formula; symmetry; system; theory; result; expt.
monoclinic TaMo3N4; No. 10; -; DFT (r2SCAN); "lattice constant a 4.950 Å; cell length b 2.885 Å; cell length c 5.720 Å; crystallographic density D_x 10.67 g/cm³; average distance from each atom to its closest neighbor 2.184 Å; ∠(a, c) of the conventional cell 90.19 deg"; -
monoclinic Ge4S2SeTe; No. 6; +1% isotropic strain within the (001) plane; rev-vdW-DF2; "lattice constant a 4.330 Å; cell length b 3.950 Å; cell length c 11.39 Å; crystallographic density D_x 4.862 g/cm³; average distance from each atom to its closest neighbor 2.532 Å; minimum distance from Te to its nearest neighbors 2.798 Å"; -
orthorhombic sodium metasilicate; No. 36; -2.4% isotropic strain within the (010) plane; DFT (PBEsol); "lattice constant a 10.29 Å; cell length b 6.219 Å; cell length c 4.704 Å; crystallographic density D_x 2.692 g/cm³; average distance from each atom to its closest neighbor 1.835 Å; minimum distance from Si to its nearest neighbors 1.609 Å"; "Na2SiO3 (Cmc21): a = 10.43, b = 6.02, c = 4.81 Å (diffraction, on the paper's own axes); unstrained Na2SiO3 (Cmc21): density = 2.614 g/cm³"
hexagonal ordered Ba0.5Ca0.5O; No. 187; -; DFT (PBEsol); "lattice constant a 3.536 Å; cell length c 6.240 Å; crystallographic density D_x 5.147 g/cm³; average distance from each atom to its closest neighbor 2.526 Å"; -
trigonal Ni5Cu3In4; No. 156; ε_[0001] = +2%, uniaxial; DFT (PBEsol); "lattice constant a 4.219 Å; cell length c 10.78 Å; crystallographic density D_x 9.428 g/cm³; average distance from each atom to its closest neighbor 2.571 Å; minimum distance from Ni to its nearest neighbors 2.544 Å; longest Ni–X distance (X = first-shell neighbor) 3.097 Å"; -
Ta3V8W; R3m; +1.2% biaxial strain in the (0001) plane; DFT (PBE); "lattice constant a 5.077 Å; cell length c 24.27 Å; crystallographic density D_x 10.43 g/cm³; average distance from each atom to its closest neighbor 2.633 Å; minimum distance from V to its nearest neighbors 2.483 Å; longest V–X distance (X = first-shell neighbor) 2.544 Å"; -
monoclinic Ti3IrSi4; No. 6; +0.8% isotropic strain within the (001) plane; DFT (r2SCAN); "lattice constant a 4.955 Å; cell length b 3.790 Å; cell length c 6.166 Å; crystallographic density D_x 6.431 g/cm³; average distance from each atom to its closest neighbor 2.492 Å; minimum distance from Ir to its nearest neighbors 2.495 Å"; -
calcite-type ScBO3; R-3c; -; DFT (PBE); "lattice constant a 4.801 Å; cell length c 15.47 Å; crystallographic density D_x 3.347 g/cm³; average distance from each atom to its closest neighbor 1.540 Å; minimum distance from B to its nearest neighbors 1.388 Å; longest B–X distance (X = first-shell neighbor) 1.388 Å"; a = 4.759, c = 15.321 Å, density = 3.45 g/cm³ (calcite type)
orthorhombic AlVAs2I2; No. 38; ε_[100] = +3%, uniaxial; PBE+D3(BJ); "lattice constant a 12.55 Å; cell length b 3.835 Å; cell length c 6.443 Å; crystallographic density D_x 5.156 g/cm³; average distance from each atom to its closest neighbor 2.679 Å; minimum distance from Al to its nearest neighbors 2.547 Å"; -
orthorhombic Pd2NiF6; No. 64; -; PBE+U; "lattice constant a 16.44 Å; cell length b 6.518 Å; cell length c 4.754 Å"; -
orthorhombic Pd2Zn; No. 63; under 8 GPa; DFT (PBEsol); "lattice constant a 3.599 Å; cell length b 11.43 Å; cell length c 3.952 Å; crystallographic density D_x 11.37 g/cm³; average distance from each atom to its closest neighbor 2.575 Å; avg. NN distance at the Zn site (12 neighbors) 2.678 Å"; -
geikielite (magnesium metatitanate); No. 148; -; DFT (PBE); "lattice constant a 5.096 Å; cell length c 14.02 Å; crystallographic density D_x 3.797 g/cm³; average distance from each atom to its closest neighbor 1.913 Å; minimum distance from Ti to its nearest neighbors 1.875 Å; longest Ti–X distance (X = first-shell neighbor) 1.875 Å"; a = 5.054, c = 13.898 Å (geikielite, ilmenite type, 299 K, X-ray diffraction), density = 3.91 g/cm³ (298 K)
Hg4SeTe2S; Aem2; -0.75% biaxial strain in the (001) plane; DFT (PBEsol); "lattice constant a 8.810 Å; cell length b 8.785 Å; cell length c 12.65 Å; crystallographic density D_x 7.928 g/cm³; average distance from each atom to its closest neighbor 2.644 Å; minimum distance from Te to its nearest neighbors 2.800 Å"; -
MoSi2-type Hf2Cu; No. 139; -; DFT (PBEsol); "lattice constant a 3.134 Å; cell length c 11.01 Å; crystallographic density D_x 12.92 g/cm³; average distance from each atom to its closest neighbor 2.803 Å; minimum distance from Cu to its nearest neighbors 2.803 Å; longest Cu–X distance (X = first-shell neighbor) 3.134 Å"; a = 3.164, c = 11.153 Å (C11b)
Z phase (NbCrN); -; +1.2% isotropic strain within the (001) plane; DFT (PBE); "lattice constant a 3.059 Å; cell length c 7.317 Å; crystallographic density D_x 7.709 g/cm³; average distance from each atom to its closest neighbor 2.068 Å; minimum distance from Nb to its nearest neighbors 2.178 Å; longest Nb–X distance (X = first-shell neighbor) 2.296 Å"; unstrained NbCrN (Z-phase, P4/nmm): a = 3.037, c = 7.391 Å
Sc4InN5; Immm; +0.75% biaxial strain in the (100) plane; DFT (PBEsol); "lattice constant a 3.186 Å; cell length b 4.545 Å; cell length c 16.03 Å; crystallographic density D_x 5.217 g/cm³; average distance from each atom to its closest neighbor 2.230 Å; minimum distance from N to its nearest neighbors 2.202 Å"; -